{"formula": "Se2Si", "sg": "C2", "xc": "SevenNet-0 (machine-learned potential)", "volume [A^3/atom]": 33.5, "measured": "Se2Si (Ibam): volume = 28.28 Å³/atom (diffraction)"}
{"formula": "Li2CaAg2P2", "sg": "R-3m", "xc": "PBEsol", "volume [A^3/atom]": 16.8}
{"formula": "LaLu2TaO7", "sg": "Cmcm", "case": "+1.5% biaxial strain in the (001) plane", "xc": "PBEsol", "volume [A^3/atom]": 13.4}
{"formula": "Sc2LiAgTe4", "sg": "Ima2", "xc": "MACE-MPA-0+D3(BJ) (machine-learned potential)", "volume [A^3/atom]": 25.3}
{"formula": "CrN6VZr4", "sg": "C2/m", "xc": "r2SCAN", "volume [A^3/atom]": 11.3}
{"formula": "Mo2SeTe7W2", "sg": "Cm", "case": "(100) in-plane biaxial strain of +2%", "xc": "r2SCAN+rVV10", "volume [A^3/atom]": 25.9}
{"formula": "C3In2Zr5", "sg": "R-3m", "xc": "HSE06", "volume [A^3/atom]": 17.2}
{"formula": "CoNiP", "sg": "P4/nmm", "case": "(100) in-plane biaxial strain of +1.5%", "xc": "OFR2", "volume [A^3/atom]": 10.7}
{"formula": "NiRu2Si2Sn", "sg": "P4/mmm", "xc": "r2SCAN", "volume [A^3/atom]": 13.4}
{"formula": "Co2FeMnPt8", "sg": "P-31m", "xc": "MACE-MPA-0 (machine-learned potential)", "volume [A^3/atom]": 14.6}
{"formula": "CoCu4Pd2", "sg": "R3m", "xc": "EAM (force field)", "volume [A^3/atom]": 12.8}
{"formula": "Au2GaMg2", "sg": "P4/mbm", "xc": "PET-MAD-S 1.6 (machine-learned potential)", "volume [A^3/atom]": 18.8}
{"formula": "MgO4Ti2", "sg": "Fd-3m", "case": "under uniaxial strain of -2.4% in the [111] direction", "xc": "PBEsol", "volume [A^3/atom]": 10.6}
{"formula": "ordered PbS0.125Se0.875", "sg": "P-6m2", "xc": "r2SCAN", "volume [A^3/atom]": 35.6}
{"formula": "Cu3HfTi", "sg": "P4mm", "xc": "PBEsol", "volume [A^3/atom]": 14.3}
{"formula": "Al6As3GaSb4", "sg": "R3m", "case": "(0001) in-plane biaxial strain of -1.5%", "xc": "r2SCAN", "volume [A^3/atom]": 25.9}
{"formula": "Al3As8Ga3In2", "sg": "P3m1", "case": "(10-10) in-plane biaxial strain of -0.8%", "xc": "PET-OMat-S (machine-learned potential)", "volume [A^3/atom]": 24.8}
{"formula": "Pb2Hg2S3Te", "sg": "R3m", "xc": "PBEsol", "volume [A^3/atom]": 31.4}
{"formula": "CSn5", "sg": "Fmmm", "xc": "PET-OMAD-S (machine-learned potential)", "volume [A^3/atom]": 29.7}
{"formula": "Lu4CuIn3", "sg": "P4/mmm", "case": "+1.6% biaxial strain in the (001) plane", "xc": "PBEsol", "volume [A^3/atom]": 22.9}
{"formula": "Ge2Hf3SiTi3", "sg": "P-62m", "xc": "r2SCAN", "volume [A^3/atom]": 17.4}
{"formula": "Pd3Ni3Cd2", "sg": "Pmmm", "xc": "r2SCAN", "volume [A^3/atom]": 14.4}
{"formula": "monoclinic O4WZn", "xc": "r2SCAN", "volume [A^3/atom]": 11.0, "measured": "volume = 11.03 Å³/atom (diffraction)"}
{"formula": "C10H8N2S", "sg": "P-1", "xc": "r2SCAN+D3(BJ)-ATM", "volume [A^3/atom]": 10.2, "measured": "volume = 10.49 Å³/atom (120 K, diffraction)"}